DFT results

PBE0 predicts that tetragonal Ba2ZrTiO6 (barium zirconium titanium oxide) in P4/mmm has a calculated lowest direct band-gap energy E_dir of 4.587 eV.

DFT (PBE) predicts that trigonal ordered PbSe0.5Te0.5 in P3m1 has a V/N of 41.1 Å^3/atom.

WC predicts that rhombohedral ScLu2AlO6 (scandium lutetium aluminum oxide) in R3 (remark: doubtful) has a direction-averaged hole mass mh (harmonic mean) of 1.176 m₀.

r2SCAN meta-GGA predicts that InGa3N3Sb in Pmm2 (+1.6% uniaxial strain along [100]) has a calculated energy band gap of 0.00 eV.

PET-OMat-S (machine-learned potential) predicts that FeTeSe in Pmn21 (+0.75% uniaxial strain along [010]) (remark: without LO-TO splitting) has a highest optical phonon frequency at Γ of 273 1/cm.

DFT (PBE) gives monoclinic Nb3W3C5 (niobium tungsten carbide) in Cm ([100] axis strained uniaxially by +2.4%) a V/N of 11.9 Å^3/atom.

DFT (PBE) gives trigonal HgBe2STe2 in P3m1 a min. optical phonon freq. at Γ (imag. as negative) of 25.83 1/cm.

MACE-MPA-0 (machine-learned potential) gives rhombohedral Ti3Nb2C2N3 in R3m an elastic stiffness constant C44 of 185.6 GPa, a Hill-averaged Poisson ratio of 0.272, a longitudinal sound velocity vl (polycrystalline) of 8.912 km s⁻¹, a polycrystalline transverse sound velocity of 4.985 km s⁻¹ and a θD from elastic constants of 758.8 K.

DFT (PBEsol) predicts that orthorhombic KLaCrO4 (potassium lanthanum chromium oxide) in Cmmm (magnetic ordering: ferromagnetic) has a mean density of states in a window of roughly ±0.4 eV centred on EF of 0.370 states/eV per atom, a near-EF spin polarization of 98.05 % and a largest local magnetic moment (spin contribution) of 1.826 Bohr magnetons.

MACE-MPA-0 (machine-learned potential) gives trigonal Ti2Si3C5 in P3m1 an elastic stiffness constant C44 of 65.50 GPa, a Hill-averaged Poisson ratio of 0.300, a longitudinal sound velocity vl (polycrystalline) of 8.886 km s⁻¹, a polycrystalline transverse sound velocity of 4.750 km s⁻¹ and a θD from elastic constants of 697.8 K.

SCAN gives an atomically thin sheet of germanium monotelluride (+3% in-plane biaxial strain) an E_vac − E_CBM of 3.58 eV.

DFT (PBE) predicts that Cd3F2Br2Cl2 in Fmmm has a first-shell F bond distance (max.) of 2.155 angstrom.

GFN1-xTB (tight binding) gives an atomically thin sheet of molybdenum(IV) sulfide (uniaxially strained in-plane by +1.6%, normal to a shortest lattice vector, remaining dimensions unchanged) (remark: without LO-TO splitting) a highest optical phonon frequency at Γ of 405 1/cm.

PBEsol+D3(BJ) predicts that an atomically thin sheet of In3Se2S (+0.5% in-plane biaxial strain) (remark: doubtful) has an E_vac − E_VBM of 5.96 eV.

DFT-LDA gives orthorhombic In-Pd-Sn compound In5PdSn2 in Pmm2 (remark: without LO-TO splitting) a highest optical phonon frequency at Γ of 151 1/cm.

optB88-vdW gives rhombohedral LaBiAl2O6 (lanthanum bismuth aluminum oxide) in R32 ((0001)-plane biaxial strain: +1%) a calculated lowest direct band-gap energy E_dir of 2.764 eV.

DFT (PBE) predicts that Lu6Co2In in Immm has a V/N of 23.4 Å^3/atom.

MACE-MPA-0 (machine-learned potential) gives monoclinic ordered Sn0.5Ge0.5S in Cm ((001)-plane biaxial strain: +0.75%) a V/N of 23.4 Å^3/atom.

PET-MAD-S 1.6 (machine-learned potential) predicts that hexagonal ScAuSi (scandium gold silicide) in P-6m2 ((0001)-plane biaxial strain: -1%) has a V/N of 17.5 Å^3/atom. Experimentally, unstrained ScAuSi (P-6m2) has a volume of 17.42 Å³/atom (diffraction).

PET-MAD-S 1.6 (machine-learned potential) gives orthorhombic BaSi6N8 in Imm2 an E_form of -1.34 eV/atom.

DFT-LDA gives rhombohedral bismuth(III) telluride in R-3m a calculated lowest direct band-gap energy E_dir of 0.187 eV. When it is measured, the smallest direct gap is 0.18 eV.

SevenNet-0 (machine-learned potential) predicts that monoclinic Li6Hf2S7 (lithium hafnium sulfide) in C2/c has a VRH shear modulus G of 24.61 GPa, an E_VRH of 62.43 GPa, a Hill-averaged Poisson ratio of 0.268, a longitudinal sound velocity vl (polycrystalline) of 4.564 km s⁻¹, a polycrystalline transverse sound velocity of 2.568 km s⁻¹ and a θD from elastic constants of 321.8 K.

PBE+U predicts that monoclinic MnZn3P2O9 in C2/m has a net magnetization of 0.00 μ_B/atom.

DFT (PBEsol) gives TiMoIr3Co3 in P-4m2 (-1% biaxial strain in the (001) plane) a mean density of states in a window of roughly ±0.2 eV centred on EF of 0.665 states/eV per atom, a ΔE vs. the undeformed cell of 4.366 meV/atom and an average in-plane normal stress (+ tensile, − compressive) of -5.291 GPa.